When Ru2Gd [Fd-3m] (ε_biax = +2.4% in the (001) plane, all other strains zero) is calculated with WC, the mean density of states in a window of roughly ±0.2 eV centred on EF is 1.117 states/eV per atom, the near-EF spin polarization is 20.80 % and the largest single-site spin moment (m_max) is 6.982 μB.
When ZnTe (zinc telluride) [P6_3mc] (ε_[11-20] = -0.75%, uniaxial) is calculated with Stillinger-Weber (force field), the atomic volume is 28.3 Å³ per atom. As measured, unstrained ZnTe (F-43m) has a volume of 28.22 Å³/atom (diffraction).
We ran DFT-PBEsol on NaBi [P4/mmm] and found that its mean density of states in a window of roughly ±0.2 eV centred on EF is 0.350 states/eV per atom and its mean Fermi velocity ⟨vF⟩ is 11.27 10⁵ m/s.
We ran DFT-PBEsol on Nb2CN [P4/nmm] (ε_[001] = +4.5%, uniaxial) and found that its mean density of states in a window of roughly ±0.2 eV centred on EF is 0.476 states/eV per atom.
We ran DFT-PBE on Al4AsSb3 [R3m] ((0001)-plane biaxial strain: +2%) (remark: doubtful: the gap is so narrow that the bands may be inverted) and found that its electron band mass is 0.08 m₀.
We ran DFT-r2SCAN on fcc Ir [Fm-3m] and found that its atomic volume is 14.2 Å³ per atom. Experiment gives Ir (Fm-3m) a volume of 14.15 Å³/atom (diffraction).
We ran DFT-PBE on wurtzite SiGe (ε_[1-100] = -1%, uniaxial) and found that its atomic volume is 21.8 Å³ per atom.
We ran r2SCAN+D3(BJ) on H4ScNF4 [I4/mcm] (under 2 GPa pressure) and found that its relative change in volume ΔV/V0 is -4.073 %.